SnCdO2 (space group P4mm), on the lattice of SnZnO2 by r2SCAN+rVV10 → conduction-band effective mass 0.34 m_e
wurtzite indium antimonide by DFT-PBE → lowest zone-center optical phonon frequency (negative if imaginary) 25.17 cm-1
ordered GaTe0.25Se0.75 (space group P3m1), uniaxially strained by +2.25% along [11-20] by HSE06@PBE (remark: doubtful: the step to a band edge, which was taken from another method's bands, may not hold here) → theoretical electronic band gap 0.43 eV
L12 InPt3 (space group Pm-3m) by DFT-PBE → K_0 198 GPa
AgNb (space group Pmma) by DFT-PBEsol → E_form 0.24 eV atom⁻¹
Ga4Se3S (space group P3m1), +1.2% shear strain between [11-20] and [0001] by DFT (LDA) → directionally averaged hole effective mass (harmonic mean) 0.264 m_e
AuCu9Ga2 (space group P3m1), -1.6% biaxial strain in the (0001) plane by PET-OMAD-S (machine-learned potential) → volume per atom 12.4 Å^3/atom
ordered ZnGa1.75Al0.25 (space group Amm2), keeping the Au4Ga7Al lattice by DFT (LDA) → density of electronic states g(E) within roughly 0.4 eV on either side of the Fermi level 0.349 states/eV per atom
Al2W3TiC2 (space group P-6m2) by DFT-PBEsol → density of electronic states g(E) within roughly 0.4 eV on either side of the Fermi level 0.537 states/eV per atom, energy relative to the ordered P3m1 structure 18.16 meV per atom, arithmetic mean of the Voigt and Reuss shear moduli 116.9 GPa, VRH Young's modulus 294.8 GPa, maximum zone-centre vibrational frequency of the computational cell 710.0 cm-1
L12 FeNi3 (space group Pm-3m) by DFT-PBEsol → net magnetization 1.19 Bohr magnetons per atom; vs measured: saturation moment per atom 1.22 μB (single crystal, 300 K, atomically ordered, volume magnetization)
lanarkite (Pb2SO5) by DFT-HSE06 → theoretical electronic band gap 4.38 eV
Ga3InSe3S (space group P3m1), +4.5% uniaxial deformation along [1-100], cell otherwise fixed by PBE+D3(BJ) → E_strained − E_unstrained 12.43 meV per atom, σ (uniaxial, tension positive) 3.427 GPa
Ga2SeS (space group P-6m2) by PBE+D3(BJ) → E_form -0.63 eV atom⁻¹
NaSbSeTe, 2D slab, uniaxially strained by +2.4% along a shortest lattice vector by rev-vdW-DF2 → E_strained − E_unstrained 2.610 meV per atom, uniaxial stress as force per unit width (positive for tension) 1.603 N/m
Mo2S2SeTe (space group P3m1), uniaxially strained by +2% along [11-20] by PBE+D3(BJ) → a-axis lattice constant 3.264 angstrom, c-axis lattice parameter 12.57 angstrom, calculated density 6.543 g/cm3, nearest-neighbor distance averaged over all atoms 2.494 angstrom, smallest first-neighbour distance of sulfur 2.420 angstrom, longest S–X distance (X = first-shell neighbor) 2.439 angstrom
SnTiS4 (space group I-4m2) by DFT-PBEsol → directionally averaged hole effective mass (harmonic mean) 1.155 m_e
Na2ThN2 (space group P-3), at 6 GPa by DFT-PBEsol → theoretical electronic band gap 1.97 eV
AlHf2NbO8 (space group I-4) by HSE06@PBE → theoretical minimum direct band gap 5.274 eV
CdS (space group P63/mmc) by DFT-r2SCAN → volume per atom 20.7 Å^3/atom; vs measured: CdS (F-43m): volume 24.81 Å³/atom (diffraction)
Ba2CsAsCl2 (space group P-6m2), uniaxially strained by +1.5% along [11-20] by DFT-PBE (remark: doubtful) → mean electronic dielectric constant ε_∞ 4.704
antiperovskite Sc3InN (space group Pm-3m) by DFT-PBE (remark: doubtful: it includes the strain energy of another functional's geometry) → E_form -1.11 eV atom⁻¹
ordered Mg0.5Hg0.5S (space group R3m) by vdW-DF-cx → volume per atom 24.6 Å^3/atom
Ni4GeSi3 (space group P21/m) by TPSS → density of electronic states g(E) within roughly 0.4 eV on either side of the Fermi level 0.283 states/eV per atom
wurtzite mercury selenide (space group P6_3mc) by PBE+D3(BJ) → arithmetic mean of the Voigt and Reuss shear moduli 11.95 GPa, VRH Young's modulus 33.09 GPa, ΔE relative to the ZB phase 5.71 meV per atom, ν_VRH 0.385, isotropic aggregate V_P 2.848 km s⁻¹, transverse elastic wave velocity in the polycrystal 1.231 km s⁻¹; vs measured: HgSe (F-43m): shear modulus 14.8 GPa (isotropic average of measured elastic constants), Poisson's ratio 0.361 (isotropic average of measured elastic constants)
Mn3Fe3Sn2 (space group P-6m2), +1% biaxial strain in the (0001) plane by DFT-PBEsol → a-axis lattice constant 5.446 angstrom, c-axis lattice parameter 4.162 angstrom, calculated density 8.852 g/cm3, nearest-neighbor distance averaged over all atoms 2.503 angstrom, smallest first-neighbour distance of manganese 2.437 angstrom, longest Mn–X distance (X = first-shell neighbor) 3.009 angstrom
thallium cadmium triiodide (TlCdI3) (space group Cmcm) by HSE06@PBE → theoretical electronic band gap 2.85 eV
TaGaAs2Br2 (space group Pm) by PET-MAD-S 1.6+D3(BJ) (machine-learned potential) (remark: without LO-TO splitting) → maximum zone-center phonon frequency (no LO-TO splitting) 274 cm-1
YLuTa2O8 (space group C2), +3% uniaxial strain along [010] by MACE-MPA-0 (machine-learned potential) → E_strained − E_unstrained 6.161 meV per atom, σ (uniaxial, tension positive) 5.125 GPa
Zr2As3Se (space group P4mm) by DFT-PBE → volume per atom 19.7 Å^3/atom
alpha-cadmium sulfate (space group Pmn2_1), uniaxially strained by -1.5% along [001] by GLLB-SC → theoretical electronic band gap 5.72 eV
gallium(II) sulfide (GaS), 2D slab by DFT-r2SCAN → electron affinity (EA) 3.70 eV
ordered Ge1.5Si1.5N4 (space group R-3m) by PET-OMat-S (machine-learned potential) → arithmetic mean of the Voigt and Reuss shear moduli 209.4 GPa, VRH Young's modulus 494.4 GPa, second-order elastic constant C11 570.3 GPa, second-order elastic constant C12 123.6 GPa, second-order elastic constant C13 77.23 GPa, second-order elastic constant C33 624.5 GPa